Calculated properties

- Pb3Zn2Te5 (space group I-4m2, tetragonal): DFT-LDA volume 36.5 Å³/atom
- B19 RhMo: vdW-DF3-opt1 volume 14.4 Å³/atom
- Cu4S3O (space group I-42m, tetragonal), at 5 GPa: MS1 volume 15.1 Å³/atom
- NbTiGe2Si2 (space group F222, orthorhombic): HSE06 hybrid DFT volume 15.0 Å³/atom
- AlAgSe2 (space group P3m1, trigonal), -0.75% uniaxial strain along [1-100]: HSE06 hybrid DFT volume 21.4 Å³/atom; vs observed: unstrained AlAgSe2 (I-42d): volume 23.83 Å³/atom (diffraction)
- VTa2N3 (space group P63/mmc, hexagonal): r²SCAN+SOC volume 10.1 Å³/atom
- ordered BaAl1.5Ga0.5O4 (space group P1, triclinic): HSE06 hybrid DFT volume 15.2 Å³/atom
- O3-NaCoO2 (space group R-3m), -1% biaxial strain in the (0001) plane: DFT-LDA volume 8.8 Å³/atom